Computed values

Crystal & Space group & System & measured & Functional & Remark & Result \\
\hline
stannite Cu2HgGeS4 & I-42m, No. 121 & Zn(Hg) center, sublattice concentration 1/4 & - & r²SCAN & - & cell parameter a 5.448 Å; lattice parameter c 10.54 Å; average nearest-neighbor distance at the 4-coordinate dopant site 2.394 Å; volume change per atom -1.758 % \\
AlGaV2Se8 & C2, No. 5 & - & - & r²SCAN & - & electron band mass 0.64 mₑ \\
Sb2Se2Te & R3m, No. 160 & ultrathin sheet, 3L & - & PBE+D3(BJ) & doubtful & ionization energy 4.32 eV \\
NaLiNb2O6 & R3, No. 146 & - & - & HSE06@PBE & - & calculated bandgap 6.05 eV \\
Ca3ZnO4 & P-43m, No. 215 & - & - & r²SCAN & - & formation enthalpy -2.61 eV per atom \\
NaTlGa2Te4 & I422, No. 97 & - & - & r²SCAN & - & transverse elastic wave velocity in the polycrystal 1.536 km s⁻¹; ΘD (elastic) 163.1 K \\
AgI & I4/mmm & S substituting for I, under -0.8% of biaxial strain in the (001) plane, 1 in 16 & - & PET-OMat-S (machine-learned potential) & - & substitution energy 0.63 eV \\
ScInAlGaO6 & R3, No. 146 & - & - & MACE-MPA-0 (machine-learned potential) & - & bulk modulus B0 167 GPa \\
ScIn2Al3N6 & P3m1, No. 156 & - & - & PBE0 & doubtful: it includes the strain energy of another functional's geometry & energy of mixing ΔE_mix (reference states: InAlN2 and ScAlN2, both in space group P3m1) 2.205 meV/atom \\
HfNi4As2 & P42/mnm, No. 136 & - & - & GGA-PBEsol & - & formation enthalpy -0.56 eV per atom \\
norsethite BaMgC2O6 & R-3m, No. 166 & - & formation enthalpy -2351 kJ/mol (powder, 298.15 K, temperature dependence of the solubility product) & GGA-PBEsol & - & formation enthalpy -2.22 eV per atom \\
Ta3MoS8 & Cm, No. 8 & - & - & PBE+D3(BJ) & - & mean interatomic distance between tantalum and its 6 nearest neighbouring atoms 2.457 Å \\